Computed values

Formula; Symmetry; Case; Method; Remark; Highest phonon wavenumber at q = 0 (without LO–TO splitting) [1/cm]; measured
C38-type manganese aluminum germanide; -; -; MACE-MPA-0 (machine-learned potential); without LO-TO splitting; 297; -
Ca₂Pd₃Al; R3̄m; -; r²SCAN; without LO-TO splitting; 289; -
HfIrAg₂; P4/mmm; -; GGA-PBEsol; without LO-TO splitting; 202; -
BaAg2SnS2Se2; C2; -; PET-OMat-S+D3(BJ) (machine-learned potential); without LO-TO splitting; 328; -
SrCa₂As₂; P3̄m1; under biaxial strain of -2.4% in the (0001) plane; r2SCAN+D3(BJ)-ATM; without LO-TO splitting; 237; -
MoAl₂; Cmmm; -; SevenNet-l3i5 (machine-learned potential); without LO-TO splitting; 366; -
CsCl-type H₄NF; -; -; SevenNet-0 (machine-learned potential); without LO-TO splitting; 3015; H4NF (P63mc): highest zone-centre phonon = 2876 cm⁻¹ (powder, Raman spectroscopy)
Pd2CuAl3; P4/mmm; -; GGA-PBEsol; without LO-TO splitting; 328; -
antiperovskite Sc₃InN; -; uniaxial strain ε = -1% along [111]; PET-MAD-S 1.6 (machine-learned potential); without LO-TO splitting; 456; -
BaCaMo₄O₈; Amm2; +3.6% strain along [001], no Poisson relaxation; r²SCAN; without LO-TO splitting; 583; -
AuNiIn; F4̄3m; constrained to the AuAgIn lattice; LDA; without LO-TO splitting; 147; -
YNi₃Al₂; Cmmm; -; PET-OMat-S (machine-learned potential); without LO-TO splitting; 448; -
Zr₂AuZn; Cmmm; -; r²SCAN; without LO-TO splitting; 225; -
Hg2SSe; P-4m2; on the lattice of Cd2SSe; r²SCAN; without LO-TO splitting; 261; -
strontium hafnate; Cmcm; -; HSE; without LO-TO splitting; 743; -
V3Se2; I4/mmm; -; rVV10; without LO-TO splitting; 348; -